DFT results

AsSc$_5$Te$_4$ (Immm, orthorhombic); PET-MAD-S 1.6 (machine-learned potential); cell volume per atom 24.5 A^3/atom
PdTa (P4/nmm, tetragonal), +2% uniaxial strain along [100], other dimensions held; HSE06; mean density of states in a window of roughly ±0.2 eV centred on E$_F$ 0.349 states/eV per atom; average band velocity magnitude at E$_F$ 6.900 10⁵ m/s
Ta2S5 (C2/c); r2SCAN; E$_{form}$ -0.93 eV/atom
PbGe10C3 (Imm2); BEEF-vdW (remark: doubtful: it includes the strain energy of another functional's geometry); E$_{form}$ 0.69 eV/atom
AlCuTi$_2$ (Pmmm, orthorhombic); TPSS (remark: doubtful: it includes the strain energy of another functional's geometry); E$_{form}$ -0.22 eV/atom
CuFeO$_3$SeSr$_2$ (P4/nmm, tetragonal); HSE06; largest local magnetic moment (spin contribution) 4.151 μ_B; vs experiment: ordered moment = 4.07 μB (for Fe, 1.5 K, neutron powder diffraction)
AsCd$_4$ISe$_2$ (Aem2, orthorhombic); MACE-MPA-0+D3(BJ) (machine-learned potential); E$_{form}$ -0.44 eV/atom
CuHfN$_2$ (I4$_1$/amd, tetragonal); PET-MAD-S 1.6 (machine-learned potential); B$_0$ 202 GPa
CoGdGe$_3$ (Pmn2$_1$, orthorhombic); PET-OMat-S (machine-learned potential); B$_0$ 90 GPa
Al$_4$Co$_3$Ni (Im$\bar{3}$m, cubic), on the lattice of Co3PtAl4; PBEsol; mean density of states in a window of roughly ±0.2 eV centred on E$_F$ 0.562 states/eV per atom; DOS spin polarization near E$_F$ 27.20 %; largest local magnetic moment (spin contribution) 0.308 μ_B
CsB3S5 (P1); PBEsol; CBM effective mass 1.05 m₀
MgAg2C2O6 (P-3); HSE06; computed band-gap energy 3.55 eV
CdGa4P4Se (R3m); PBEsol; CBM effective mass 0.10 m₀
BaHLuTe$_2$ (P4/mmm, tetragonal); PBEsol; hole eff. mass (directional harmonic avg.) 0.336 m₀; Hill-averaged shear modulus G$_H$ 26.99 GPa; polycrystalline Young's modulus (Hill) 67.40 GPa; C$_{11}$ 116.7 GPa; C$_{12}$ 23.72 GPa
CuS$_4$Zn$_3$ (P$\bar{4}$3m, cubic), +2% uniaxial strain along [111]; PBEsol; mean density of states in a window of roughly ±0.2 eV centred on E$_F$ 0.572 states/eV per atom; total energy per atom referenced to zero strain 2.156 meV atom⁻¹; uniaxial stress (+ tensile, − compressive) 1.912 GPa
CoLi$_2$Mn (P4/mmm, tetragonal); PBEsol (remark: without LO-TO splitting); highest-frequency Γ mode without LO–TO splitting 512 cm-1